When In replacing Si in C-type lutetium pyrosilicate (1 in 8) is calculated with HSE06, the calculated widest gap near the Fermi level is 4.148 eV, the calculated gap between filled and empty levels is 1.773 eV, the net spin moment of the cell is 1 μB and the largest spin moment on one atom is 0.788 μB. Measurements on undoped Lu2Si2O7 (C2/m) find an optical gap of 7.15 eV (10 K, exciton peak in synchrotron VUV luminescence excitation). We ran DD-PBE0 on Cd substituting for Zr in ZrGeO4 in I41/a (1 in 4) and found that its calculated widest gap near the Fermi level is 4.393 eV, its net spin moment of the cell is 2 μB and its largest spin moment on one atom is 0.377 μB. We ran optB88-vdW on tetragonal SrTiO3 in I4/mcm and found that its calculated widest gap near the Fermi level is 1.842 eV and its calculated gap between filled and empty levels is 1.842 eV. In the lab, SrTiO3 (I4/mcm) shows a band gap of 3.2 eV (single crystal, 4.2 K, spectroscopic ellipsometry). When MgCuVO4 in Cmcm is calculated with evGW@r2SCAN, the calculated widest gap near the Fermi level is 3.852 eV and the calculated gap between filled and empty levels is 3.852 eV. When Cs2MgCrH6 in P-3m1 is calculated with HSE06 (remark: doubtful), the calculated widest gap near the Fermi level is 2.120 eV. We ran HSE06 on As replacing N (site 4 of 4) in GaAl3N4 in Cc (1 in 16) and found that its calculated widest gap near the Fermi level is 1.821 eV and its calculated gap between filled and empty levels is 1.821 eV. When Al0.75Ga0.25N (alloy, wurtzite, P63mc) is measured, the band gap is 5.25 eV (film, 300 K, deep-UV photoluminescence). When F replacing C (2-fold site) in magnesium sesquicarbide in P21/c (1 in 18) is calculated with HSEsol, the calculated widest gap near the Fermi level is 1.053 eV, the calculated gap between filled and empty levels is 1.053 eV, the net spin moment of the cell is 1 μB and the largest spin moment on one atom is 0.257 μB. When S replacing Br (site 2 of 2) in Cs4HClBr2 in P2/m (1 in 8) is calculated with HSE06, the calculated widest gap near the Fermi level is 3.082 eV, the calculated gap between filled and empty levels is 1.052 eV and the net spin moment of the cell is 1 μB.